DFT results

PBEsol gives ZrSi2N4 (P21/m) a density of 3.903 g/cm³, a mean distance to the nearest neighbour of 1.782 Å, a lattice constant a of 7.910 Å, a lattice constant b of 3.052 Å, a lattice constant c of 7.926 Å and a β of the conventional cell of 115.2 °.

r²SCAN gives rhombohedral RuV₂TiO₆ (R3) a largest spin moment on one atom of 1.884 μB.

PW91 gives cubic CsCdCl3 (Pm-3m) a calculated band gap of 1.80 eV. Experimentally, CsCdCl3 (P63/mmc) has an optical gap of 4.75 eV (optical absorption).

PBE gives tetragonal GeO₂ (ε_[100] = +1.6%, uniaxial) a lattice constant c of 2.898 Å, a density of 5.897 g/cm³, a mean distance to the nearest neighbour of 1.899 Å, a shortest distance from Ge to its first shell of neighbours of 1.899 Å, a longest distance from Ge to its first shell of neighbours of 1.962 Å and a mean transverse strain of -0.485 %. Measurements on unstrained GeO2 (P42/mnm) find a = 4.397, c = 2.862 Å (diffraction). Measurements on unstrained GeO2 (α, tetragonal, P42/mnm) find a density of 6.239 g/cm³ (293 K).

HSE06@PBE predicts that rhombohedral BiAgSe₂ has a calculated band gap of 0.75 eV. When BiAgSe2 (P-3m1) is measured, the band gap is 0.6 eV (at an unstated temperature).

r²SCAN predicts that cubic SnSi₇ (P4̄3m) has a calculated smallest direct gap of 0.411 eV.

PBE gives fcc Ir (Fm3̄m) a density of states within about 0.2 eV of the Fermi level of 0.975 states/eV per atom, a mean Fermi velocity of 7.502 10⁵ m/s, a shear modulus (Hill average) of 221.6 GPa, a Young's modulus (Hill average) of 548.7 GPa, an elastic constant C11 of 587.1 GPa and an elastic constant C12 of 230.3 GPa. In experiments on it, the shear modulus is 209.86 GPa, the Young's modulus is 517 GPa (polycrystal, annealed), the C11 is 580 GPa (single crystal, 300 K) and the C12 is 242 GPa (fcc, 298 K).

PBE+U predicts that cubic Rh₄V₃CaO₁₂ (Im3̄) has a magnetic moment of 0.30 μB per atom.

LDA predicts that rhombohedral TcCuAgCl₆ (R3) has a formation energy of -0.72 eV per atom.

PBEsol gives cubic SrSi₂ (biaxial ε∥ = +0.75%, (001) plane) a lowest optical phonon at the zone centre (negative if imaginary) of 61.76 cm⁻¹.

r²SCAN gives Th2BiPTe2 (P-4m2) a volume of 28.9 Å³ per atom.

rev-vdW-DF2 gives fcc Au a bulk modulus of 160 GPa. In the lab, Au (Fm-3m) shows a bulk modulus of 171 GPa (fcc, 298 K, from elastic constants).

MACE-MPA-0+D3(BJ) (machine-learned potential) predicts that monoclinic Y₂GeSiO₇ (Cm) has a shear modulus (Hill average) of 49.52 GPa and a Young's modulus (Hill average) of 131.6 GPa.

PBEsol gives trigonal NiFeSbBr (P3m1) a formation energy of 0.12 eV per atom.

r²SCAN predicts that monoclinic BiZr₂As₃S₁₂ (Pm) (remark: doubtful) has an electron effective mass of 1.02 electron masses.

PBE0 gives rhombohedral AlAgS₂ (R3m) a calculated smallest direct gap of 3.472 eV. Experimentally, AlAgS2 (chalcopyrite, I-42d) has a band gap of 3.13 eV.